DFT results

crystal & space group & system & theory & volume [Å³ per atom] & expt. \\
\hline
wurtzite ZnO & P63mc & +1% uniaxial strain along [1-100] & SevenNet-l3i5 (machine-learned potential) & 12 & unstrained ZnO (P63mc): volume = 11.90 Å³/atom (293 K, diffraction) \\